Calculations on HfO2: the (−111) surface of monoclinic HfO2 with 1 C, 2 F and 3 H added, structure 97c7a8 with our DFT code (PBEsol) yield a ΔE vs. initial structure of -1.30 eV.
Calculations on cubic Ba2RhTaO6 (space group Fm-3m, cubic) with r2SCAN yield a ρ of 8.18 g/cc, an energy above the convex hull of competing phases of 17 meV/atom and a cohesive energy of 6.19 eV per atom.
Calculations on tetragonal Ni2Cu5Zn4 (space group I4/mmm, tetragonal) with r2SCAN yield a formation energy from the elements of -0.1 eV per atom.
Calculations on tetragonal SrBr2 (space group P4/n, tetragonal) with r2SCAN+rVV10 yield a V/N of 32 Å³ per atom. In the lab, SrBr2 (P4/n) shows a volume of 32.08 Å³/atom (diffraction).
Calculations on cubic Ni21Sn2B6 (space group Fm-3m, cubic) with r2SCAN yield a V/N of 10 Å³ per atom.
With r2SCAN+rVV10, we obtain for the hexagonal Ba3MgTe2S3 (21-30) surface (space group P63/mcm, hexagonal) an electron work function of 2.9 eV.
Calculations on InGaS3 (space group Cc) with r2SCAN yield a ρ of 3.93 g/cc, an energy above the convex hull of competing phases of 5 meV/atom and a cohesive energy of 3.61 eV per atom.
With r2SCAN, we obtain for hexagonal CaNi2 (space group P63/mmc, hexagonal) a calculated band-gap energy of 0.0 eV. Measurements on CaNi2 (Fd-3m) find a band gap of 0 eV (a metal, no gap).
Calculations on tetragonal Pt5SnP (space group P4/mmm, tetragonal) with r2SCAN yield a magnetic moment of 0.0 μB per atom.
Calculations on Th3C2NF (space group R-3m) with r2SCAN yield an energy above the convex hull of competing phases of 73 meV/atom.
With r2SCAN+rVV10, we obtain for tetragonal LaSb2 (space group I4/mmm, tetragonal) a formation energy from the elements of -0.8 eV per atom. Experiment gives LaSb2 (Cmce) a formation enthalpy of -276 kJ/mol (300 K, direct-reaction isoperibol calorimetry).
Calculations on 10^18.33 cm⁻³ Mg-doped GaAs from growth at 800 °C and anion share 0.55 with VASP (PBEsol with hybrid band edges) yield a base-10 logarithm of the hole concentration per cm³ of 18.33, a log10 of the compensating charge concentration in cm⁻³ of 15.15 and a supersaturation of the dopant of -0.148 eV.